Relaxed structures from a DFT study of Co on Mo's site in MoS2 (P63/mmc)

They can include metastable forms and reference structures, such as a clean host or a free molecule. Learned potentials proposed many of the starting structures, and made any amorphous part.

A periodic cell (CoMo17S36, charge +1, atomic moments summing to 1.8 μB), relaxed in r2SCAN+rVV10 with forces of up to 0.21 eV/Å left:
54
Lattice="9.5196 0 0 4.7598 8.2442 0 0 0 12.4361" pbc="T T T"
S 4.753 6.395 1.546
S 7.952 6.38 1.543
S 1.608 0.856 1.552
S 4.769 0.9 1.555
S 8.018 0.957 1.616
S 3.134 3.644 1.566
S 6.328 3.664 1.559
S 11.099 6.393 1.562
S 9.487 3.54 1.677
Co 9.621 1.622 3.035
Mo 3.165 1.798 3.112
Mo 6.321 1.854 3.113
Mo 4.732 4.564 3.112
Mo 7.878 4.59 3.145
Mo 11.072 4.567 3.128
Mo 6.373 7.291 3.088
Mo 9.519 7.311 3.113
Mo 12.69 7.316 3.101
S 1.566 0.894 4.607
S 8.05 0.99 4.559
S 4.768 0.899 4.665
S 3.141 3.645 4.668
S 6.312 3.659 4.686
S 9.476 3.692 4.689
S 4.757 6.413 4.654
S 7.933 6.422 4.688
S 11.111 6.418 4.664
S 3.169 1.818 7.774
S 6.343 1.819 7.773
S 9.517 1.819 7.775
S 4.754 4.569 7.775
S 7.929 4.568 7.771
S 11.102 4.569 7.77
S 6.343 7.317 7.775
S 9.517 7.318 7.774
S 12.689 7.318 7.772
Mo 1.588 0.909 9.327
Mo 4.761 0.909 9.326
Mo 7.935 0.91 9.326
Mo 3.173 3.657 9.324
Mo 6.348 3.657 9.324
Mo 9.521 3.658 9.322
Mo 4.76 6.407 9.326
Mo 7.935 6.405 9.324
Mo 11.107 6.405 9.324
S 3.17 1.821 10.878
S 6.343 1.821 10.878
S 9.516 1.822 10.876
S 4.754 4.568 10.875
S 7.931 4.568 10.876
S 11.099 4.569 10.877
S 6.344 7.316 10.878
S 9.517 7.315 10.877
S 12.686 7.318 10.878

A periodic cell (CoMo17S36, charge +1), relaxed in r2SCAN+rVV10 with forces of up to 0.15 eV/Å left:
54
Lattice="9.5196 0 0 4.7598 8.2442 0 0 0 12.4361" pbc="T T T"
S 4.774 0.892 1.544
S 6.281 3.681 1.532
S 7.947 6.389 1.526
S 1.616 0.875 1.582
S 3.137 3.647 1.554
S 4.754 6.434 1.556
S 11.102 6.397 1.554
S 8.067 1.03 1.694
S 9.464 3.498 1.683
Co 9.736 1.713 3.11
Mo 3.184 1.794 3.111
Mo 6.281 1.895 3.11
Mo 4.717 4.585 3.108
Mo 7.81 4.584 3.108
Mo 11.085 4.563 3.107
Mo 6.39 7.288 3.109
Mo 9.521 7.298 3.109
Mo 12.684 7.316 3.109
S 8.068 1.03 4.525
S 9.466 3.498 4.528
S 1.616 0.875 4.639
S 4.774 0.891 4.676
S 3.136 3.649 4.662
S 6.281 3.682 4.687
S 4.753 6.432 4.662
S 7.946 6.386 4.691
S 11.103 6.396 4.662
S 3.167 1.817 7.776
S 6.341 1.819 7.775
S 9.515 1.817 7.777
S 4.75 4.569 7.777
S 7.928 4.566 7.774
S 11.1 4.567 7.773
S 6.342 7.315 7.777
S 9.516 7.315 7.776
S 12.685 7.317 7.774
Mo 1.586 0.907 9.329
Mo 4.76 0.907 9.328
Mo 7.933 0.908 9.328
Mo 3.17 3.655 9.327
Mo 6.345 3.657 9.326
Mo 9.519 3.654 9.326
Mo 4.757 6.406 9.327
Mo 7.933 6.403 9.328
Mo 11.106 6.403 9.328
S 3.168 1.818 10.881
S 6.341 1.82 10.879
S 9.514 1.819 10.878
S 4.75 4.568 10.877
S 7.929 4.565 10.878
S 11.098 4.566 10.88
S 6.34 7.315 10.88
S 9.516 7.314 10.879
S 12.684 7.317 10.881

A periodic cell (CoMo17S36, atomic moments summing to 2.8 μB), relaxed in r2SCAN+rVV10:
54
Lattice="9.5196 0 0 4.7598 8.2442 0 0 0 12.4361" pbc="T T T"
S 4.763 0.912 1.535
S 6.349 3.672 1.55
S 4.766 6.411 1.549
S 7.949 6.423 1.536
S 11.1 6.42 1.534
S 1.512 0.952 1.641
S 8.019 0.966 1.65
S 9.514 3.589 1.637
S 3.175 3.668 1.55
Mo 3.203 1.839 3.105
Mo 6.307 1.844 3.106
Co 9.536 1.848 3.105
Mo 4.758 4.578 3.105
Mo 7.907 4.614 3.105
Mo 11.126 4.605 3.104
Mo 6.361 7.288 3.103
Mo 9.519 7.329 3.105
Mo 12.682 7.288 3.103
S 1.511 0.953 4.569
S 8.019 0.965 4.559
S 9.514 3.59 4.572
S 4.762 0.91 4.676
S 3.175 3.668 4.66
S 6.349 3.672 4.661
S 4.765 6.411 4.659
S 7.948 6.424 4.673
S 11.102 6.421 4.674
S 3.171 1.831 7.771
S 6.346 1.831 7.771
S 9.518 1.831 7.772
S 4.758 4.579 7.772
S 7.933 4.579 7.771
S 11.105 4.579 7.771
S 6.345 7.329 7.771
S 9.519 7.328 7.772
S 12.692 7.329 7.771
Mo 1.589 0.92 9.325
Mo 4.764 0.92 9.325
Mo 7.938 0.92 9.325
Mo 3.176 3.667 9.325
Mo 6.351 3.667 9.324
Mo 9.523 3.667 9.324
Mo 4.764 6.417 9.325
Mo 7.937 6.416 9.325
Mo 11.11 6.416 9.324
S 3.172 1.831 10.879
S 6.346 1.831 10.879
S 9.518 1.831 10.876
S 4.758 4.579 10.877
S 7.933 4.579 10.878
S 11.104 4.579 10.878
S 6.345 7.329 10.878
S 9.52 7.328 10.878
S 12.692 7.329 10.878

A periodic cell (CoMo37S76, charge +1, atomic moments summing to 1.8 μB), relaxed in r2SCAN+rVV10 with forces of up to 0.11 eV/Å left:
114
Lattice="-11.1062 -8.2442 0 1.5866 -13.7404 0 -3.1732 -5.4962 12.4361" pbc="T T T"
S -1.591 -15.566 1.546
S -3.169 -12.829 1.546
S -11.108 -10.083 1.54
S -7.912 -10.104 1.541
S -1.591 -4.582 1.549
S -7.917 -21.109 1.553
S -6.378 -18.334 1.563
S -7.946 -15.591 1.567
S -4.764 -15.586 1.554
S -9.522 -12.835 1.55
S -6.345 -12.84 1.554
S 0.071 -12.784 1.603
S -4.757 -10.086 1.551
S -1.591 -10.066 1.563
S -6.339 -7.339 1.551
S -3.179 -7.327 1.554
S -0.003 -7.337 1.559
S -4.768 -4.577 1.552
S -9.536 -18.433 1.671
Co -9.427 -20.359 3.033
Mo -6.34 -20.181 3.109
Mo -7.963 -17.408 3.133
Mo -4.774 -17.416 3.112
Mo -9.527 -14.658 3.116
Mo -6.346 -14.669 3.112
Mo -3.172 -14.658 3.107
Mo -0.003 -14.651 3.095
Mo -11.107 -11.91 3.102
Mo -7.934 -11.924 3.107
Mo -4.758 -11.917 3.108
Mo -1.612 -11.884 3.112
Mo -9.49 -9.184 3.089
Mo -6.341 -9.174 3.106
Mo -3.183 -9.158 3.115
Mo -0.033 -9.14 3.147
Mo -4.762 -6.407 3.108
Mo -1.593 -6.408 3.11
Mo -3.173 -3.659 3.106
S -7.957 -21.072 4.598
S -11.009 -21.001 4.571
S -11.105 -10.07 4.65
S -9.55 -18.293 4.702
S -6.367 -18.339 4.671
S -3.176 -18.317 4.665
S -7.94 -15.57 4.674
S -4.76 -15.584 4.666
S -1.579 -15.559 4.66
S -11.119 -15.548 4.683
S -9.525 -12.824 4.667
S -6.346 -12.836 4.665
S -3.168 -12.833 4.671
S -7.926 -10.092 4.664
S -4.765 -10.088 4.668
S -1.61 -10.073 4.685
S -6.34 -7.34 4.662
S -3.181 -7.322 4.667
S -1.59 -4.575 4.662
S -11.104 -22.897 7.771
S -9.518 -20.152 7.777
S -6.347 -20.154 7.771
S -11.104 -17.405 7.772
S -7.933 -17.404 7.772
S -4.76 -17.404 7.771
S -1.584 -17.403 7.768
S -12.692 -14.657 7.771
S -9.518 -14.657 7.772
S -6.345 -14.656 7.772
S -3.172 -14.655 7.771
S -11.105 -11.906 7.771
S -7.931 -11.907 7.772
S -4.758 -11.909 7.772
S -1.583 -11.91 7.772
S -9.519 -9.158 7.772
S -6.346 -9.16 7.772
S -3.172 -9.16 7.773
S -4.759 -6.413 7.771
Mo -9.52 -23.816 9.327
Mo -11.105 -21.069 9.33
Mo -7.933 -21.069 9.331
Mo -12.692 -18.321 9.327
Mo -9.518 -18.321 9.329
Mo -6.346 -18.321 9.326
Mo -3.172 -18.32 9.324
Mo -11.106 -15.573 9.326
Mo -7.932 -15.573 9.328
Mo -4.758 -15.573 9.327
Mo -1.585 -15.572 9.324
Mo -12.692 -12.824 9.324
Mo -9.519 -12.824 9.326
Mo -6.346 -12.825 9.327
Mo -3.172 -12.825 9.328
Mo -7.933 -10.076 9.328
Mo -4.76 -10.077 9.326
Mo -6.346 -7.329 9.327
Mo -3.173 -7.328 9.327
S -11.108 -22.902 10.885
S -7.934 -22.901 10.883
S -12.692 -20.152 10.884
S -9.519 -20.152 10.886
S -6.344 -20.151 10.883
S -11.106 -17.404 10.882
S -7.931 -17.404 10.883
S -4.757 -17.405 10.882
S -1.585 -17.404 10.877
S -12.691 -14.655 10.881
S -9.519 -14.655 10.881
S -6.344 -14.656 10.882
S -3.17 -14.657 10.883
S -11.106 -11.909 10.881
S -7.932 -11.908 10.882
S -4.758 -11.908 10.882
S -6.345 -9.159 10.882
S -3.173 -9.16 10.882
S -4.759 -6.409 10.882

A periodic cell (CoMo17S36, charge +1, net moment 2 μB), relaxed in HSE06 with forces of up to 0.15 eV/Å left:
54
Lattice="9.5196 0 0 4.7598 8.2442 0 0 0 12.4361" pbc="T T T"
S 1.626 0.842 1.565
S 4.774 0.894 1.568
S 7.998 0.956 1.629
S 3.127 3.638 1.586
S 9.491 3.605 1.644
S 6.327 3.662 1.579
S 4.744 6.393 1.563
S 7.951 6.382 1.562
S 11.093 6.395 1.576
Co 9.618 1.633 3.065
Mo 3.174 1.777 3.107
Mo 6.315 1.845 3.109
Mo 4.73 4.562 3.111
Mo 7.892 4.591 3.14
Mo 11.059 4.58 3.124
Mo 6.374 7.293 3.091
Mo 9.524 7.314 3.11
Mo 12.677 7.304 3.099
S 8.031 0.966 4.548
S 1.601 0.879 4.611
S 4.773 0.894 4.647
S 3.132 3.637 4.642
S 4.746 6.408 4.636
S 11.106 6.417 4.644
S 6.314 3.656 4.662
S 9.473 3.713 4.675
S 7.933 6.421 4.663
S 3.171 1.82 7.793
S 6.345 1.821 7.793
S 9.518 1.822 7.795
S 4.756 4.57 7.794
S 7.93 4.569 7.793
S 11.104 4.57 7.792
S 6.344 7.318 7.794
S 9.518 7.318 7.794
S 12.691 7.319 7.792
Mo 1.588 0.909 9.327
Mo 4.762 0.909 9.327
Mo 7.935 0.91 9.327
Mo 3.173 3.657 9.327
Mo 6.348 3.657 9.326
Mo 9.521 3.658 9.325
Mo 4.76 6.406 9.327
Mo 7.934 6.404 9.326
Mo 11.108 6.405 9.326
S 3.171 1.821 10.861
S 6.345 1.822 10.86
S 9.518 1.823 10.859
S 4.755 4.569 10.859
S 7.931 4.569 10.86
S 11.102 4.57 10.861
S 6.344 7.317 10.86
S 9.518 7.317 10.86
S 12.689 7.319 10.861

A periodic cell (CoMo17S36, charge -3, net moment 2 μB), relaxed in HSE06 with forces of up to 0.19 eV/Å left:
54
Lattice="9.5196 0 0 4.7598 8.2442 0 0 0 12.4361" pbc="T T T"
S 11.101 6.439 1.538
S 1.567 0.895 1.614
S 4.774 0.91 1.561
S 3.14 3.64 1.589
S 6.342 3.666 1.577
S 9.515 3.701 1.594
S 4.769 6.39 1.575
S 7.945 6.42 1.567
S 8.023 0.94 1.656
Mo 3.196 1.791 3.107
Mo 6.319 1.841 3.106
Co 9.37 2.014 3.103
Mo 4.747 4.564 3.106
Mo 7.918 4.614 3.105
Mo 11.088 4.642 3.106
Mo 6.353 7.268 3.107
Mo 9.531 7.333 3.106
Mo 12.688 7.253 3.105
S 1.573 0.89 4.605
S 8.025 0.941 4.554
S 3.14 3.641 4.625
S 6.343 3.666 4.635
S 9.516 3.701 4.617
S 4.768 6.39 4.637
S 7.947 6.418 4.645
S 4.776 0.909 4.652
S 11.103 6.44 4.673
S 3.17 1.826 7.788
S 6.352 1.83 7.797
S 9.527 1.831 7.795
S 4.765 4.577 7.796
S 7.931 4.575 7.792
S 11.111 4.579 7.797
S 6.35 7.328 7.795
S 9.525 7.328 7.798
S 12.693 7.324 7.791
Mo 1.594 0.917 9.323
Mo 4.761 0.924 9.323
Mo 7.948 0.914 9.323
Mo 3.183 3.658 9.323
Mo 6.353 3.665 9.323
Mo 9.525 3.668 9.323
Mo 4.767 6.417 9.323
Mo 7.939 6.411 9.323
Mo 11.116 6.413 9.323
S 6.353 1.83 10.85
S 4.765 4.577 10.85
S 11.112 4.579 10.849
S 9.526 7.327 10.848
S 3.169 1.825 10.858
S 9.528 1.83 10.851
S 7.931 4.575 10.854
S 6.351 7.329 10.851
S 12.694 7.323 10.855

A periodic cell (CoMo17S36, charge -3, net moment 2 μB), relaxed in DD-RSH-CAM with forces of up to 0.19 eV/Å left:
54
Lattice="9.5196 0 0 4.7598 8.2442 0 0 0 12.4361" pbc="T T T"
S 4.762 0.906 1.534
S 9.501 3.739 1.528
S 7.952 6.415 1.547
S 11.087 6.409 1.543
S 1.655 0.862 1.557
S 7.885 0.891 1.575
S 3.168 3.662 1.569
S 6.339 3.667 1.566
S 4.762 6.452 1.59
Mo 3.228 1.816 3.096
Mo 6.272 1.828 3.094
Co 9.566 1.84 3.078
Mo 4.753 4.59 3.094
Mo 7.908 4.622 3.083
Mo 11.109 4.612 3.086
Mo 6.421 7.301 3.103
Mo 9.516 7.321 3.095
Mo 12.617 7.286 3.102
S 1.67 0.86 4.647
S 7.876 0.888 4.628
S 3.164 3.665 4.615
S 6.346 3.669 4.613
S 9.499 3.691 4.611
S 4.761 6.443 4.614
S 7.96 6.398 4.642
S 11.08 6.396 4.648
S 4.763 0.905 4.656
S 3.174 1.831 7.775
S 6.348 1.83 7.775
S 9.521 1.833 7.774
S 4.76 4.583 7.774
S 7.933 4.578 7.776
S 11.106 4.58 7.777
S 6.344 7.327 7.775
S 9.521 7.33 7.776
S 12.692 7.331 7.772
Mo 1.591 0.916 9.312
Mo 4.763 0.92 9.316
Mo 7.94 0.918 9.313
Mo 3.179 3.667 9.313
Mo 6.348 3.667 9.313
Mo 9.523 3.669 9.316
Mo 4.76 6.417 9.313
Mo 7.933 6.414 9.313
Mo 11.112 6.415 9.314
S 3.171 1.83 10.854
S 6.35 1.83 10.855
S 9.522 1.831 10.853
S 4.761 4.582 10.852
S 7.93 4.578 10.851
S 11.108 4.58 10.852
S 6.345 7.328 10.852
S 9.521 7.327 10.852
S 12.693 7.33 10.854

A periodic cell (CoMo17S36, charge -1), relaxed in DD-RSH-CAM with forces of up to 0.21 eV/Å left:
54
Lattice="9.5196 0 0 4.7598 8.2442 0 0 0 12.4361" pbc="T T T"
S 1.654 0.853 1.548
S 9.504 3.732 1.546
S 4.769 0.889 1.565
S 7.908 0.895 1.587
S 3.146 3.639 1.587
S 6.342 3.644 1.586
S 4.75 6.41 1.592
S 7.942 6.411 1.558
S 11.098 6.419 1.562
Mo 3.204 1.779 3.106
Mo 6.305 1.796 3.112
Co 9.58 1.774 3.116
Mo 4.742 4.559 3.108
Mo 7.923 4.614 3.099
Mo 11.082 4.616 3.1
Mo 6.385 7.288 3.11
Mo 9.519 7.312 3.108
Mo 12.643 7.29 3.119
S 3.141 3.638 4.623
S 6.348 3.65 4.628
S 9.501 3.703 4.635
S 4.757 6.404 4.633
S 1.658 0.842 4.67
S 4.764 0.889 4.654
S 7.894 0.881 4.659
S 7.942 6.4 4.653
S 11.087 6.404 4.657
S 3.172 1.819 7.793
S 6.345 1.819 7.792
S 9.519 1.821 7.792
S 4.757 4.566 7.793
S 7.931 4.566 7.794
S 11.104 4.567 7.794
S 6.344 7.315 7.793
S 9.517 7.315 7.794
S 12.691 7.316 7.791
Mo 1.588 0.906 9.328
Mo 4.762 0.907 9.328
Mo 7.936 0.907 9.327
Mo 3.175 3.654 9.328
Mo 6.348 3.654 9.328
Mo 9.521 3.655 9.329
Mo 4.761 6.402 9.327
Mo 7.933 6.402 9.328
Mo 11.109 6.402 9.327
S 3.171 1.818 10.863
S 6.346 1.818 10.863
S 9.518 1.818 10.863
S 4.758 4.567 10.863
S 7.931 4.566 10.864
S 11.105 4.567 10.864
S 6.344 7.315 10.862
S 9.518 7.314 10.861
S 12.691 7.316 10.862

A periodic cell (CoMo17S36, charge +1), relaxed in DD-RSH-CAM:
54
Lattice="9.5196 0 0 4.7598 8.2442 0 0 0 12.4361" pbc="T T T"
S 1.596 0.851 1.581
S 4.754 0.916 1.57
S 7.974 0.899 1.615
S 3.143 3.639 1.587
S 6.353 3.645 1.579
S 9.511 3.796 1.55
S 4.755 6.376 1.571
S 7.94 6.427 1.554
S 11.096 6.442 1.552
Mo 3.17 1.793 3.113
Mo 6.325 1.815 3.107
Co 9.535 1.942 3.108
Mo 4.752 4.553 3.108
Mo 7.938 4.63 3.109
Mo 11.072 4.635 3.107
Mo 6.365 7.261 3.105
Mo 9.521 7.342 3.108
Mo 12.674 7.266 3.108
S 1.599 0.854 4.638
S 4.76 0.915 4.646
S 7.976 0.895 4.599
S 3.142 3.643 4.633
S 6.355 3.643 4.636
S 4.756 6.376 4.644
S 9.509 3.799 4.669
S 7.938 6.43 4.662
S 11.095 6.44 4.662
S 3.174 1.83 7.795
S 6.347 1.828 7.794
S 9.52 1.832 7.794
S 4.759 4.577 7.795
S 7.933 4.579 7.795
S 11.106 4.58 7.794
S 6.345 7.326 7.795
S 9.52 7.328 7.796
S 12.694 7.328 7.794
Mo 1.59 0.92 9.328
Mo 4.764 0.919 9.328
Mo 7.939 0.919 9.327
Mo 3.177 3.667 9.327
Mo 6.351 3.666 9.327
Mo 9.524 3.668 9.327
Mo 4.764 6.415 9.328
Mo 7.936 6.415 9.327
Mo 11.112 6.416 9.327
S 3.172 1.831 10.861
S 6.349 1.83 10.861
S 9.519 1.833 10.859
S 4.759 4.578 10.86
S 7.932 4.58 10.858
S 11.106 4.581 10.859
S 6.346 7.327 10.859
S 9.52 7.327 10.858
S 12.692 7.329 10.86

A periodic cell (CoMo17S36, charge -2, net moment 3 μB), relaxed in DD-RSH-CAM:
54
Lattice="9.5196 0 0 4.7598 8.2442 0 0 0 12.4361" pbc="T T T"
S 1.635 0.845 1.573
S 4.748 0.896 1.571
S 7.879 0.861 1.577
S 3.172 3.649 1.584
S 6.352 3.646 1.583
S 9.505 3.733 1.554
S 4.759 6.425 1.598
S 7.95 6.404 1.56
S 11.087 6.394 1.559
Mo 3.196 1.812 3.111
Mo 6.294 1.803 3.109
Co 9.53 1.863 3.09
Mo 4.76 4.571 3.11
Mo 7.932 4.611 3.103
Mo 11.107 4.595 3.105
Mo 6.411 7.282 3.114
Mo 9.514 7.302 3.11
Mo 12.626 7.272 3.112
S 4.751 0.895 4.649
S 7.881 0.863 4.642
S 6.357 3.645 4.631
S 3.168 3.65 4.634
S 9.505 3.71 4.637
S 4.759 6.422 4.628
S 1.642 0.843 4.653
S 7.955 6.395 4.659
S 11.085 6.388 4.66
S 3.172 1.817 7.791
S 6.347 1.816 7.79
S 9.519 1.818 7.791
S 4.759 4.566 7.792
S 7.933 4.565 7.792
S 11.105 4.565 7.791
S 6.345 7.314 7.791
S 9.519 7.315 7.792
S 12.691 7.315 7.79
Mo 1.59 0.904 9.328
Mo 4.763 0.906 9.329
Mo 7.936 0.904 9.328
Mo 3.175 3.651 9.328
Mo 6.349 3.651 9.328
Mo 9.522 3.653 9.329
Mo 4.762 6.402 9.328
Mo 7.934 6.4 9.328
Mo 11.11 6.4 9.328
S 3.171 1.816 10.866
S 6.347 1.816 10.867
S 9.519 1.816 10.866
S 4.76 4.565 10.864
S 7.932 4.565 10.864
S 11.106 4.565 10.865
S 6.345 7.314 10.865
S 9.52 7.313 10.864
S 12.692 7.314 10.866

A periodic cell (CoMo17S36, net moment 3 μB), relaxed in DD-RSH-CAM with forces of up to 0.12 eV/Å left:
54
Lattice="9.5196 0 0 4.7598 8.2442 0 0 0 12.4361" pbc="T T T"
S 7.941 6.422 1.548
S 1.648 0.852 1.557
S 4.775 0.913 1.583
S 7.936 0.901 1.57
S 3.127 3.638 1.587
S 6.341 3.654 1.581
S 9.506 3.776 1.558
S 4.75 6.395 1.577
S 11.108 6.437 1.572
Mo 3.174 1.769 3.108
Mo 6.341 1.818 3.11
Co 9.561 1.903 3.109
Mo 4.736 4.556 3.109
Mo 7.912 4.634 3.11
Mo 11.058 4.63 3.109
Mo 6.369 7.27 3.107
Mo 9.52 7.33 3.109
Mo 12.683 7.311 3.107
S 4.773 0.912 4.635
S 7.938 0.903 4.644
S 3.127 3.637 4.63
S 6.341 3.655 4.639
S 4.75 6.396 4.639
S 11.109 6.437 4.645
S 1.646 0.852 4.657
S 9.509 3.778 4.663
S 7.941 6.422 4.669
S 3.173 1.831 7.792
S 6.347 1.831 7.793
S 9.52 1.833 7.794
S 4.758 4.579 7.794
S 7.932 4.58 7.793
S 11.106 4.581 7.792
S 6.345 7.328 7.794
S 9.52 7.329 7.793
S 12.693 7.329 7.793
Mo 1.591 0.919 9.327
Mo 4.764 0.92 9.327
Mo 7.937 0.92 9.327
Mo 3.175 3.667 9.327
Mo 6.35 3.667 9.326
Mo 9.523 3.669 9.326
Mo 4.763 6.415 9.327
Mo 7.936 6.416 9.327
Mo 11.111 6.416 9.326
S 3.173 1.831 10.862
S 6.347 1.832 10.861
S 9.52 1.833 10.86
S 4.758 4.578 10.86
S 7.932 4.58 10.859
S 11.106 4.581 10.861
S 6.346 7.328 10.86
S 9.52 7.329 10.86
S 12.692 7.329 10.861

A periodic cell (CoMo17S36, charge +1, net moment 2 μB), relaxed in DD-RSH-CAM with forces of up to 0.14 eV/Å left:
54
Lattice="9.5196 0 0 4.7598 8.2442 0 0 0 12.4361" pbc="T T T"
S 9.496 3.773 1.547
S 7.933 6.417 1.546
S 1.653 0.847 1.557
S 4.776 0.894 1.579
S 7.908 0.88 1.565
S 3.135 3.625 1.585
S 6.357 3.634 1.587
S 4.752 6.375 1.573
S 11.105 6.413 1.574
Mo 3.179 1.753 3.106
Mo 6.336 1.778 3.125
Co 9.548 1.853 3.111
Mo 4.747 4.537 3.111
Mo 7.922 4.637 3.107
Mo 11.067 4.605 3.109
Mo 6.359 7.26 3.11
Mo 9.515 7.316 3.111
Mo 12.68 7.295 3.101
S 4.76 0.893 4.647
S 3.131 3.627 4.631
S 6.361 3.644 4.639
S 4.747 6.377 4.642
S 11.11 6.415 4.642
S 1.645 0.847 4.655
S 7.907 0.894 4.657
S 9.505 3.769 4.668
S 7.934 6.411 4.672
S 3.173 1.817 7.795
S 6.346 1.813 7.794
S 9.519 1.817 7.795
S 4.758 4.564 7.796
S 7.932 4.565 7.795
S 11.104 4.565 7.794
S 6.344 7.312 7.796
S 9.518 7.314 7.795
S 12.693 7.315 7.795
Mo 1.59 0.905 9.327
Mo 4.764 0.906 9.327
Mo 7.937 0.905 9.327
Mo 3.175 3.653 9.327
Mo 6.35 3.651 9.325
Mo 9.523 3.654 9.326
Mo 4.762 6.402 9.328
Mo 7.935 6.4 9.326
Mo 11.11 6.402 9.325
S 3.172 1.817 10.859
S 6.346 1.817 10.859
S 9.519 1.818 10.859
S 4.758 4.564 10.857
S 7.929 4.566 10.857
S 11.105 4.567 10.857
S 6.345 7.314 10.858
S 9.518 7.313 10.857
S 12.69 7.315 10.859
